## Ba3 Cr1 N3 (P6<sub>3</sub>/m), external pressure of 5 GPa
LDA results
volume: 20.0 Å³ per atom

## N3 Sc2 Y1 (I4/mmm), biaxial ε<sub>∥</sub> = +0.8%, (001) plane
PBEsol results
volume: 12.5 Å³ per atom

## O3 Si1 Zn1 (Ibam), uniaxially strained by -1% along [010]
PBEsol results
volume: 14.0 Å³ per atom
experiment: unstrained O3 Si1 Zn1 (C2/c): volume 11.05 Å³/atom (diffraction)

## Co7 Mo3 Nb3 (R3m)
MACE-MPA-0 (machine-learned potential) results
volume: 13.1 Å³ per atom

## C2 N3 Nb5 (Immm), biaxial ε<sub>∥</sub> = -1.2%, (001) plane
PBE results
volume: 10.9 Å³ per atom

## I1 O1 Pr1 (P4/nmm)
PBE results
volume: 27.8 Å³ per atom
experiment: volume 25.49 Å³/atom (diffraction)

## Cd2 H4 Ni1 (Cmmm)
r²SCAN results
volume: 10.3 Å³ per atom

## C4 Nb1 Ta4 V3 (Pm)
PBEsol results
volume: 12.6 Å³ per atom

## Al1 C1 Ni3 (Pm-3m), biaxial ε<sub>∥</sub> = -2.25%, (001) plane
MACE-MPA-0 (machine-learned potential) results
volume: 10.4 Å³ per atom

## Ni1 Si2 (Fm-3m), uniaxially strained by +1% along [111]
LDA results
volume: 12.9 Å³ per atom
experiment: unstrained Ni1 Si2 (Fm-3m): volume 13.17 Å³/atom (diffraction)

## F2 Sr1 (Pmc2<sub>1</sub>)
PET-MAD-S 1.6+D3(BJ) (machine-learned potential) results
volume: 16.9 Å³ per atom
experiment: F2 Sr1 (Fm-3m): volume 16.26 Å³/atom (diffraction)

## B2 Mo3 P2 W3 (Amm2)
PBEsol results
volume: 12.6 Å³ per atom

## C4 Hf2 W1 Zr1 (C2/m), biaxial ε<sub>∥</sub> = -1.5%, (100) plane
SevenNet-l3i5 (machine-learned potential) results
volume: 11.9 Å³ per atom

## Fe1 Mn3 Si4 (R3)
PBE results
volume: 11.5 Å³ per atom

## CuGaCd (Pmmm), -1.5% biaxial strain in the (001) plane
PET-MAD-S 1.6 (machine-learned potential) results
volume: 17.6 Å³ per atom

## fcc Ni
PBEsol results
volume: 10.4 Å³ per atom
experiment: volume 10.94 Å³/atom (293 K, diffraction)

## B2 MnZn (Pm-3m), -1.6% biaxial strain in the (001) plane
MACE-MPA-0 (machine-learned potential) results
volume: 13.8 Å³ per atom
experiment: unstrained MnZn (Pm-3m): volume 14.47 Å³/atom (diffraction)

## C1 O2 (P6<sub>4</sub>22)
PW91 results
volume: 8.3 Å³ per atom
experiment: C1 O2 (Pa-3): volume 14.82 Å³/atom (150 K, diffraction)

## monoclinic Sr<sub>2</sub>ZnWO<sub>6</sub>, biaxial ε<sub>∥</sub> = -0.75%, (001) plane
PBE results
volume: 12.8 Å³ per atom
experiment: unstrained Sr2ZnWO6 (P21/c): volume 12.52 Å³/atom (diffraction)

## Ge1 O3 Ti1 (P4mm)
LDA results
volume: 11.8 Å³ per atom

## Zr2CoNiSi4 (Pm), +1.5% biaxial strain in the (001) plane
CHGNet 0.3.0 (machine-learned potential) results
volume: 15.1 Å³ per atom

## C3 Si5 (P-43m)
r²SCAN results
volume: 12.5 Å³ per atom

## Co1 Li2 O4 Ti1 (P1), Cm ordering
rigid-ion Morse (force field) results
volume: 9.1 Å³ per atom

## Cd2BeS2Se (Imm2)
PET-MAD-S 1.6 (machine-learned potential) results
volume: 22.1 Å³ per atom